Calculated properties

DFT-PBEsol run on RhCoZnAl [F-43m, no. 216] finished: formation energy per atom = -0.52 eV atom⁻¹
OFR2 run on ordered Hf0.5Zr0.5Co2 [P-3m1, no. 164] (remark: doubtful: it includes the strain energy of another functional's geometry) finished: formation energy per atom = -0.32 eV atom⁻¹
AM05 run on Ca4AgPd3Zn2 [C2, no. 5] (remark: doubtful: it includes the strain energy of another functional's geometry) finished: formation energy per atom = -0.53 eV atom⁻¹
r2SCAN+D3(BJ) run on C11H24Cl6Al2Te2 [P-1] finished: formation energy per atom = -0.46 eV atom⁻¹
SCAN+rVV10 run on Cs3FeO4 [I4/mmm, no. 139] finished: formation energy per atom = -1.48 eV atom⁻¹
SevenNet-0 (machine-learned potential) run on Nb5Ru [P4/mmm, no. 123] finished: formation energy per atom = -0.09 eV atom⁻¹
PET-OMat-S (machine-learned potential) run on SrMgIn2Ga2 [P-3m1, no. 164] finished: formation energy per atom = -0.27 eV atom⁻¹
DFT-r2SCAN run on CaNi2AlAs [I-4m2, no. 119] finished: formation energy per atom = -0.48 eV atom⁻¹
DFT-r2SCAN run on ordered ZnS0.75Se0.25 [P3m1, no. 156] (remark: doubtful: it includes the strain energy of another functional's geometry) finished: formation energy per atom = -0.94 eV atom⁻¹
r2SCAN+rVV10+SOC run on C6H18F2N2Pd [C2/m, no. 12] finished: formation energy per atom = -0.40 eV atom⁻¹
RPA@r2SCAN run on Al2Mo5 [C2/m, no. 12] finished: formation energy per atom = -0.10 eV atom⁻¹
DFT-r2SCAN run on Y4ScP5 [I4/m, no. 87] finished: formation energy per atom = -1.83 eV atom⁻¹
RPA@r2SCAN run on rock salt ScP finished: formation energy per atom = -1.62 eV atom⁻¹ [experiment: formation enthalpy = -343 kJ/mol (298 K, Knudsen effusion at 1767-2209 K)]
DFT (LDA) run on PbClI [P4/nmm, no. 129] (remark: doubtful: it includes the strain energy of another functional's geometry) finished: formation energy per atom = -1.13 eV atom⁻¹
DFT-PBEsol run on HfInTe2 [R-3m] finished: formation energy per atom = -0.48 eV atom⁻¹
MACE-MPA-0 (machine-learned potential) run on Ag2HfSSe2 [C2/m, no. 12] finished: formation energy per atom = -0.70 eV atom⁻¹
DFT-r2SCAN run on In2AgSb [Amm2, no. 38] (remark: doubtful: it includes the strain energy of another functional's geometry) finished: formation energy per atom = 0.03 eV atom⁻¹
DFT-HSE06 run on ZrNbPt2Pd4 [P4/mmm, no. 123] (remark: doubtful: it includes the strain energy of another functional's geometry) finished: formation energy per atom = -0.78 eV atom⁻¹
PET-OMat-S (machine-learned potential) run on TaCoP [Pnma, no. 62] finished: formation energy per atom = -0.85 eV atom⁻¹
MS0 run on InPtAu6 [I4/mmm, no. 139] finished: formation energy per atom = -0.11 eV atom⁻¹
HSE06+D3(BJ) run on Ca6SO2Cl6 [P-31m, no. 162] finished: formation energy per atom = -2.68 eV atom⁻¹
DFT-r2SCAN run on Pb5HgSe6 [C2/m, no. 12] finished: formation energy per atom = -0.57 eV atom⁻¹
MACE-MPA-0 (machine-learned potential) run on Ge3Si8C [P3m1, no. 156] finished: formation energy per atom = 0.18 eV atom⁻¹
SOGGA11 run on BaAgGa6 [P4/mmm, no. 123] finished: formation energy per atom = -0.31 eV atom⁻¹